TaRu2IrO8 (space group Imm2, No. 44), at 10 GPa by r2SCAN → volume per atom 10.5 Å³/atom
InGaN2 (space group P63mc, No. 186), at 2 GPa by PBEsol → volume per atom 12.4 Å³/atom
Er3CoZn10 (space group Immm, No. 71) by PBE → volume per atom 17.3 Å³/atom
AlN (space group F-43m) by PET-OMat-S+D3(BJ) (machine-learned potential) → volume per atom 10.4 Å³/atom [experiment: AlN (P63mc): volume 10.43 Å³/atom (diffraction)]